Computed values

Experiment gives LaFeO3 (Pnma) an ordered moment of 3.9 μB (orthorhombic perovskite, for Fe).
Q: What does r²SCAN give for orthorhombic lanthanum orthoferrite (LaFeO$_3$) (Pnma, orthorhombic)?
A: The average DOS within approximately ±0.4 eV of the Fermi level is 0.340 states/eV per atom, the spin polarization near the Fermi level is -40.79 % and the maximum local spin moment is 3.638 μ_B.

Q: What does MS-B86bl give for trigonal ordered Hf$_{0.5}$Ti$_{1.5}$Pb (P-3m1, trigonal) (in the HfTi$_3$Sn$_2$ lattice) (remark: doubtful: the average over energy may be far from the value at the Fermi level itself, and can even change the other way)?
A: The average DOS within approximately ±0.4 eV of the Fermi level is 0.870 states/eV per atom.

Task: estimate the PBEsol result for tetragonal CaTa$_7$O$_9$ (P4/mmm, tetragonal) (in the BaTa$_7$O$_9$ lattice).
Answer: average DOS within approximately ±0.4 eV of the Fermi level 0.230 states/eV per atom, Hill-averaged shear modulus G$_H$ 113.3 GPa, modulus of elasticity (Hill average) 288.6 GPa, c$_{11}$ 513.6 GPa, c$_{12}$ 96.01 GPa and c$_{13}$ 91.86 GPa

Task: estimate the HSE06 result for Ba2SrAu3In9 (Fmm2).
Answer: average DOS within approximately ±0.4 eV of the Fermi level 0.360 states/eV per atom

Q: What does HSEsol give for rhombohedral Ta$_4$Co$_7$Ag (R-3m, rhombohedral) (uniaxial [1-100] strain of -3%)?
A: The average DOS within approximately ±0.4 eV of the Fermi level is 0.544 states/eV per atom, the spin polarization near the Fermi level is 13.52 % and the maximum local spin moment is 2.098 μ_B.

Task: estimate the HSE06+D3(BJ) result for TaMo3Se6Te2 (Cm) (-1% uniaxial strain along [100]).
Answer: average DOS within approximately ±0.4 eV of the Fermi level 0.282 states/eV per atom

Q: What does WC give for cubic NiPt$_3$Si$_8$ (Pm-3m, cubic)?
A: The average DOS within approximately ±0.4 eV of the Fermi level is 0.326 states/eV per atom.

Q: What does r²SCAN give for rhombohedral ordered Ba$_{0.5}$Ca$_{1.5}$Rh$_3$Cu (R3m, rhombohedral) (uniaxial [0001] strain of -3.6%)?
A: The average DOS within approximately ±0.4 eV of the Fermi level is 0.837 states/eV per atom, the elastic strain energy is 9.775 meV/atom and the σ$_{uniaxial}$ (tensile > 0) is -4.983 GPa.

Task: estimate the r²SCAN result for hexagonal Nb$_3$MnO$_6$ (P6$_3$22, hexagonal).
Answer: average DOS within approximately ±0.4 eV of the Fermi level 0.329 states/eV per atom, spin polarization near the Fermi level 53.51 % and maximum local spin moment 4.401 μ_B

Task: estimate the r²SCAN result for IrGe4 (P3121) (-4.5% biaxial strain in the (0001) plane, other dimensions held).
Answer: average DOS within approximately ±0.4 eV of the Fermi level 0.223 states/eV per atom, elastic strain energy 71.59 meV/atom and avg. in-plane stress (+ = tension) -16.21 GPa

Q: What does HSEsol give for tetragonal ordered TiTaTe$_{0.25}$Se$_{0.75}$ (I4mm, tetragonal) (in the Hf$_4$Ta$_4$TeSe$_3$ lattice)?
A: The average DOS within approximately ±0.4 eV of the Fermi level is 0.515 states/eV per atom.

Q: What does PBEsol give for orthorhombic CeNiAlSn$_3$ (Cmcm, orthorhombic)?
A: The average DOS within approximately ±0.4 eV of the Fermi level is 1.385 states/eV per atom.